Simulation summary

r²SCAN run on Na2Tl3Br5 [C2/m, #12] finished: lowest zone-center optical phonon frequency (negative if imaginary) = 29.14 cm^-1, ε∞ (isotropic average) = 3.899, polarization-averaged long-wavelength refractive index = 1.975
r2SCAN+SOC run on TaTi3Si4 [Pm, #6] finished: DOS within ~0.2 eV of EF = 0.468 states/eV per atom
PBEsol run on Pb2CdS2Se [P-3m1, #164] finished: B0 = 65 GPa
vdW-DF3-opt1 run on K2PtS2 [Cmc2_1, #36], under 3 GPa pressure finished: volume = 22 Å^3/atom [experiment: K2PtS2 (Immm) at ambient pressure: volume 23.82 Å³/atom (diffraction)]
rev-vdW-DF2 run on TiZr2Al [I4/mmm, #139], lattice parameters set to ScZr2Al values finished: DOS within ~0.2 eV of EF = 1.074 states/eV per atom, mean carrier speed at the Fermi energy = 2.675 10⁵ m/s
HSE06 run on LuZrF6 [Fm-3m] finished: DOS within ~0.2 eV of EF = 0.981 states/eV per atom, C11 = -1854 GPa, C12 = 1062 GPa, C44 = -52.06 GPa
r2SCAN+rVV10+SOC run on MgPb2Sn2Te5 [Imm2, #44] (remark: doubtful: the gap is so narrow that the bands may be crossed or inverted) finished: computed Eg^dir = 0.105 eV
optB88-vdW run on NiAu2Zn [Fm-3m, #225] finished: volume = 15 Å^3/atom
OFR2 run on LiMgAu2 [Cmmm, #65] finished: volume = 16 Å^3/atom
HSE06 run on Ca3Se2Te [P-3m1, #164], under 3 GPa pressure finished: computed Eg^dir = 3.142 eV
HSE06+D3(BJ) run on AlSe [R-3m, #166], lattice parameters set to AlTe values (remark: without LO-TO splitting) finished: highest-frequency Γ mode without LO–TO splitting = 440 cm^-1
PBEsol run on Y6ZnGeN8 [P-42m, #111] finished: lowest zone-center optical phonon frequency (negative if imaginary) = 85.40 cm^-1, isotropic average of the lattice thermal conductivity tensor at 300 K = 5.112 W/mK, κph(300 K) perpendicular to the c axis = 5.492 W/mK, c-axis phonon thermal conductivity κph at T = 300 K = 4.351 W/mK, average lattice thermal conductivity of the isotopically pure crystal at 300 K = 5.136 W/mK
r2SCAN-L run on NbMnRu2 [P4/mmm] finished: DOS within ~0.2 eV of EF = 0.539 states/eV per atom, mean carrier speed at the Fermi energy = 3.645 10⁵ m/s, degree of spin polarisation around EF = 55.22 %, max. atomic spin moment ms = 3.526 μ_B
r²SCAN run on wurtzite AlN, (11-20) biaxial strain, ε = -1.5% finished: E_strained − E_unstrained = 6.219 meV/atom, direction-averaged in-plane stress σip (positive for tension) = -6.383 GPa
HSE06 run on Zr2CuPdAl2 [C2/m, #12] finished: net magnetic moment μ = 0.4 μB per atom
PBE0 run on NaAlAsH [P6_3mc, #186], under 3 GPa pressure finished: computed E_gap = 3.5 eV